{"compound": "S2SnZn", "system": "two-dimensional structure", "method": "HSE", "computed width of the largest electronic gap close to EF [eV]": 2.419, "computed gap between the highest occupied and lowest unoccupied levels [eV]": 2.419}
{"compound": "(1 0 0)-oriented Al4GaP5 surface", "space_group": "I-4m2", "system": "7.8 Å film", "method": "revPBE+D3(BJ)", "remark": "doubtful: it includes the strain energy of another functional's geometry", "surface energy γ [J m-2]": 1.24}
{"compound": "HfPtSSe3", "space_group": "Cm", "system": "two-dimensional structure, 4 layers", "method": "GGA-PBEsol", "remark": "doubtful: the gap is so narrow that the bands may be inverted", "effective mass of electrons [m_e]": 0.44}
{"compound": "WMo2", "space_group": "Fmmm", "system": "(010) surface, 8.9 Å film", "method": "GGA-PBE", "work function Φ [eV]": 4.68}
{"compound": "CsRbTiF6", "space_group": "P3m1", "system": "(11-20) surface, 9.1 Å film", "method": "GGA-PBE", "remark": "doubtful: it includes the strain energy of another functional's geometry", "surface energy γ [J m-2]": 0.27}
{"compound": "HgS6Te2Zn7", "space_group": "P3m1", "system": "neutral zinc vacancy defect (site 1 of 7), 48-atom cell", "method": "GGA-PBEsol", "avg. 1NN radial relaxation around the defect (+ outward, − inward) [Å]": -0.056, "maximum atomic displacement in the host lattice [Å]": 0.259}
{"compound": "GePtSiTi", "space_group": "Pmn21", "method": "PET-OMAD-S (machine-learned potential)", "shear modulus (VRH average) [GPa]": 47.46, "polycrystalline Young's modulus (Hill) [GPa]": 128.4, "ν (Hill average)": 0.353, "longitudinal sound speed in the polycrystalline material [km s⁻¹]": 4.788, "transverse sound velocity vt of the polycrystalline aggregate [km s⁻¹]": 2.282, "ΘD (elastic) [K]": 305.5}
{"compound": "AgAlLi5Sn", "space_group": "R3m", "system": "indium at the silver position, 1 in 4", "method": "GGA-PBE", "remark": "doubtful: it includes the strain energy of another functional's geometry", "substitution energy E_sub [eV]": -0.03}
{"compound": "(1 0 0)-oriented Ga2S2Se surface", "space_group": "Imm2", "system": "7.5 Å film", "method": "HSE06@PBE", "computed smallest direct gap [eV]": 3.307}
{"compound": "stishovite (O2Si)", "space_group": "P42/mnm", "system": "(0 0 1) face, 6.7 Å film", "method": "GGA-PBE", "VBM depth below vacuum [eV]": 6.90, "measured": "O2Si (amorphous): ionisation energy = 9.4 eV"}
{"compound": "(10-10)-oriented OZn surface", "system": "5.7 Å film", "method": "optB88-vdW", "VBM depth below vacuum [eV]": 5.95, "measured": "ionisation energy = 8 eV ((10-10) face)"}
{"compound": "PdFe", "space_group": "R-3m", "system": "(11-20) surface, 8.1 Å film", "method": "GGA-PBE", "work function Φ [eV]": 4.44}
{"compound": "O3PbTi", "space_group": "P4mm", "system": "neutral hydrogen interstitial, 30-atom cell", "method": "LDA", "maximum atomic displacement in the host lattice [Å]": 0.232}
{"compound": "(0001)-oriented As2Mo2O surface", "space_group": "R-3m", "system": "12.6 Å film", "method": "r²SCAN", "remark": "doubtful: it includes the strain energy of another functional's geometry", "surface energy γ [J m-2]": 0.55}
{"compound": "As2S3", "system": "neutral sulfur vacancy defect (site 1 of 6) in a sheet, 20-atom cell, S-rich", "method": "GGA-PBEsol", "ΔEf [eV]": 0.55}
{"compound": "CoNiSi4", "space_group": "R-3m", "system": "Sn substituting for Si (10-fold site), 6.25% Sn", "method": "GGA-PBE", "D(E) averaged from about 0.4 eV below to about 0.4 eV above EF [states/eV per atom]": 0.198}